Computed values

MnSnNP [P3m1] by MACE-MPA-0 (machine-learned potential) => volume per atom 16.8 Å^3/atom
AuNiSe2 (gold nickel selenide) [Amm2, orthorhombic], at 1.5 GPa by GGA-PBE => volume per atom 21.5 Å^3/atom
MgLiF3 (magnesium lithium fluoride) [Pm-3m, cubic] by r²SCAN => volume per atom 11.4 Å^3/atom
MnLaYO4 [I4mm] by SevenNet-0 (machine-learned potential) (remark: doubtful: it relaxed to a cell whose proportions differ from the given one's by over 8%) => volume per atom 14.0 Å^3/atom
Li2ZnSnS4 (lithium zinc tin sulfide) [Pmn2_1, orthorhombic] by MACE-MPA-0 (machine-learned potential) => volume per atom 21.9 Å^3/atom
Cd7S5Se2 [R3m], +2% uniaxial strain along [1-100] by GGA-PBEsol => volume per atom 25.9 Å^3/atom
HfZr5N6 (hafnium zirconium nitride) [C2/m, monoclinic], biaxially strained by +0.75% in the (010) plane by r²SCAN => volume per atom 12.1 Å^3/atom
As2Au2InP [P3m1, trigonal] by PET-OMat-S (machine-learned potential) => volume per atom 25.2 Å^3/atom
C2SiSn [P6_3mc, hexagonal] by PBE+D3(BJ) => volume per atom 13.3 Å^3/atom
4H-CSi [P6_3mc, hexagonal], biaxially strained by -0.8% in the (0001) plane by GGA-PBE => volume per atom 10.4 Å^3/atom [measured: unstrained CSi (R3m): volume = 10.33 Å³/atom (diffraction)]
Rh5B4 (rhodium boride) [P6_3/mmc, hexagonal], at 20 GPa by GGA-PBEsol => volume per atom 10.0 Å^3/atom [measured: Rh5B4 (P63/mmc) at ambient pressure: volume = 10.72 Å³/atom (diffraction)]
MnP-type PdSi [Pnma, orthorhombic], biaxially strained by +1.6% in the (010) plane by GGA-PBE => volume per atom 15.2 Å^3/atom [measured: unstrained PdSi (Pnma): volume = 14.51 Å³/atom (diffraction)]